Formula  Space group  Case  Theory  Remark  Result  experimental value
orthorhombic VIr  -  -  BEEF-vdW  -  V/N 14 Å³/atom  volume 13.67 Å³/atom (diffraction)
SrIr5Zn7  C2  neutral Ir-on-Zn antisite (next to 4 Ir and 6 Zn), 26-atom cell  PBEsol  -  density of electronic states g(E) within roughly 0.4 eV on either side of the Fermi level 0.731 states/eV per atom  -
Ba2GaSnAs  P2_1/m, monoclinic  (010)-oriented surface, film thickness 6.9 Å  HSE12  -  electron affinity χ 3.3 eV  -
LiNbO3-type magnesium titanate  R3c, rhombohedral  substitutional Na impurity at the Mg site (Na_Mg), 1 of 8 replaced  PBEsol  -  calculated widest gap in the density of states around E_F 3.378 eV; calculated HOMO-LUMO gap 0.000 eV  undoped MgTiO3 (R-3): band gap 3.7 eV (298 K)
Cd2Hg3STe4  Cm, monoclinic  neutral Te vacancy (V_Te) (site 4 of 4), 30-atom simulation cell, with respect to the elemental phases  r2SCAN+D3(BJ)-ATM  -  formation energy 1.2 eV  -
Sr3Ti2RuO9  Cmmm, orthorhombic  substitutional vanadium impurity at the Ti site, 1 of 4 replaced  r2SCAN  doubtful  a-axis length 5.504 Å; unit cell dimension b 16.52 Å; length of lattice vector c 3.914 Å; average of the 6 shortest interatomic distances from the doping site 1.908 Å; change in cell volume per atom -1.033 %  -
Mg2AgGeTe4  I-42m, tetragonal  -  HSE06  -  density of electronic states g(E) within roughly 0.4 eV on either side of the Fermi level 0.296 states/eV per atom  -
In6AlSb7  I-4m2, tetragonal  -  PBEsol  -  calculated HOMO-LUMO gap 0.000 eV  -
Cu4Zn4Al  I4/mmm, tetragonal  substitutional Au impurity at the Zn site (Au_Zn), 1 of 12 replaced  SCAN+rVV10  doubtful: it includes the strain energy of another functional's geometry  substitutional energy -0.5 eV  -
Pt7Cu  Fm-3m  Bi substituting for Cu, 1 in 4  LDA+SOC  -  density of electronic states g(E) within roughly 0.4 eV on either side of the Fermi level 1.027 states/eV per atom  -
Sc4Se4TeS  C2/m, monoclinic  -  r2SCAN+rVV10  -  V/N 25 Å³/atom  -
CeRh2Sn2  P4/nmm, tetragonal  -  HSE06  -  calculated E_gap 0.0 eV  -
Sr2NbO4  I4/mmm  (100) surface, 6.0 Å film  HSE06  -  calculated E_gap 0.0 eV  -
Pt5S4Se5Te  P3m1, trigonal  neutral Se-on-S antisite (Se_S) (site 2 of 4), 45-atom simulation cell, with respect to the elemental phases  HSE06+D3(BJ)  doubtful: it includes the strain energy of another functional's geometry  formation energy 0.0 eV  -
Y2RuIr3Ga4  P-4m2, tetragonal  neutral Ir-on-Ga antisite (Ir_Ga) (site 1 of 3), supercell of 30 atoms  r2SCAN  -  density of electronic states g(E) within roughly 0.4 eV on either side of the Fermi level 0.549 states/eV per atom  -
Sc2Au3In  P-3m1, trigonal  (10-10)-oriented surface, film thickness 8.2 Å  PBEsol  -  density of electronic states g(E) within roughly 0.2 eV on either side of the Fermi level 0.625 states/eV per atom  -
ZnNiGaO4  Imma  Hg substituting for Zn, 1 in 4  r2SCAN  -  a-axis length 5.913 Å; unit cell dimension b 5.885 Å; length of lattice vector c 8.367 Å; average of the 4 shortest interatomic distances from the doping site 2.154 Å; change in cell volume per atom 3.567 %  -
Nb2Co3Cu  Ama2  (010) surface, 4.1 Å film  PBEsol  -  surface energy per unit area 2.6 J/m^2  -
NiCu  I41/amd  (001) surface, 15.7 Å film  HSE06  -  net magnetic moment μ 0.4 μB/atom  -
BeCd2Hg2S5  P1, triclinic  -  SevenNet-0 (machine-learned potential)  -  G_H 18.54 GPa; Young's modulus (Voigt–Reuss–Hill average) 49.94 GPa; maximum zone-centre vibrational frequency of the computational cell 472.6 1/cm; mixing enthalpy with respect to I-4 BeCd4S5 and I-4 BeHg4S5 6.197 meV/atom; Poisson's ratio ν_H in the Hill approximation 0.347; v_L (polycrystal) 3.753 km/s  -
Mg3Pd2AuGa3  P-62m, hexagonal  -  HSE06  doubtful  density of electronic states g(E) within roughly 0.4 eV on either side of the Fermi level 0.250 states/eV per atom  -
Co2NiGa3  P4/mmm, tetragonal  -  HSE06  -  calculated E_gap 0.0 eV  -
Ga4NPAs2  I-42m, tetragonal  substitutional Al impurity at the Ga site (Al_Ga), 1 of 16 replaced  r2SCAN  -  calculated widest gap in the density of states around E_F 0.645 eV; calculated HOMO-LUMO gap 0.645 eV  -
TaTi4C5  I4/m, tetragonal  -  LDA  doubtful: it includes the strain energy of another functional's geometry  enthalpy of formation -1.0 eV/atom  -